Calculated properties

Formula, Symmetry, Case, Method, Result, expt.
titanium dioxide(B), C2/m, uniaxial strain ε = +3.6% along [010], DFT-PBE, a 12.13 angstrom; lattice parameter b 3.895 angstrom; c-axis lattice parameter 6.566 angstrom; ρ 3.571 g/cm3; average nearest-neighbor distance 1.881 angstrom; d_min(O–first shell) 1.780 angstrom, "TiO2 (C2/m): a = 12.197, b = 3.754, c = 6.535 Å (on the paper's own axes); unstrained TiO2 (TiO2(B), monoclinic, C2/m): density 3.73 g/cm³"
Hf4ZrCN4, Imm2, -, DFT-r2SCAN, a 3.222 angstrom; lattice parameter b 4.550 angstrom; c-axis lattice parameter 16.10 angstrom; ρ 12.29 g/cm3; average nearest-neighbor distance 2.252 angstrom; d_min(C–first shell) 2.236 angstrom, -
Nb2C, P-3m1, at 3 GPa, DFT-PBE, a 3.124 angstrom; c-axis lattice parameter 4.966 angstrom; ρ 7.825 g/cm3; average nearest-neighbor distance 2.191 angstrom; d_min(Nb–first shell) 2.191 angstrom; longest center-to-vertex distance in the Nb coordination polyhedron 2.191 angstrom, "Nb2C (Mo2C type, P-3m1) at ambient pressure: density 7.85 g/cm³ (x-ray); Nb2C (Mo2C type, pseudohexagonal, P-3m1) at ambient pressure: a = 3.128, c = 4.974 Å"
Sr2Pd5Cd5, P-6m2, -, DFT-PBE, a 5.749 angstrom; c-axis lattice parameter 9.252 angstrom; ρ 7.960 g/cm3; average nearest-neighbor distance 2.884 angstrom, -
NbMoAs4, Cm, uniaxial strain ε = -1.2% along [010], DFT-r2SCAN, a 9.230 angstrom; lattice parameter b 3.336 angstrom; c-axis lattice parameter 7.802 angstrom; ρ 7.726 g/cm3; average nearest-neighbor distance 2.583 angstrom; d_min(Nb–first shell) 2.649 angstrom, -
Ga3AlB2N6, Amm2, -, rev-vdW-DF2, a 6.619 angstrom; lattice parameter b 2.901 angstrom; c-axis lattice parameter 15.76 angstrom; ρ 3.751 g/cm3; average nearest-neighbor distance 1.638 angstrom, -
tin antimonide, P6/mmm, 1.5 GPa, DFT-r2SCAN, a 3.222 angstrom; c-axis lattice parameter 6.099 angstrom; ρ 7.282 g/cm3; average nearest-neighbor distance 3.050 angstrom; d_min(Sb–first shell) 3.050 angstrom; longest center-to-vertex distance in the Sb coordination polyhedron 3.222 angstrom, "SnSb (B1, Fm-3m) at ambient pressure: density 6.94 g/cm³"
NdCr2BAs, Cmcm, -, DFT-PBE, a 3.945 angstrom; lattice parameter b 10.69 angstrom; c-axis lattice parameter 7.414 angstrom, -
VAl, P-6m2, "biaxial ε∥ = +1.5%, (0001) plane", DFT-PBEsol, a 2.773 angstrom; c-axis lattice parameter 4.347 angstrom; ρ 4.471 g/cm3; average nearest-neighbor distance 2.699 angstrom; d_min(Al–first shell) 2.699 angstrom; longest center-to-vertex distance in the Al coordination polyhedron 2.773 angstrom, -
Sb4FeAl7O18, P2, -, PBE+U, a 7.898 angstrom; lattice parameter b 5.798 angstrom; c-axis lattice parameter 8.091 angstrom; lattice parameter β (conventional cell) 90.20 °, -
SnSiO4, F-43m, -, DFT-PBEsol, a 8.132 angstrom; ρ 2.603 g/cm3; average nearest-neighbor distance 1.664 angstrom, -
thulium vanadate, I41/amd, uniaxial strain ε = -2% along [110], DFT-PBE, a 7.135 angstrom; c-axis lattice parameter 6.299 angstrom; ρ 5.884 g/cm3; average nearest-neighbor distance 1.817 angstrom; d_min(O–first shell) 1.722 angstrom; longest center-to-vertex distance in the O coordination polyhedron 1.722 angstrom, "unstrained TmVO4 (I41/amd): a = 7.071, c = 6.261 Å"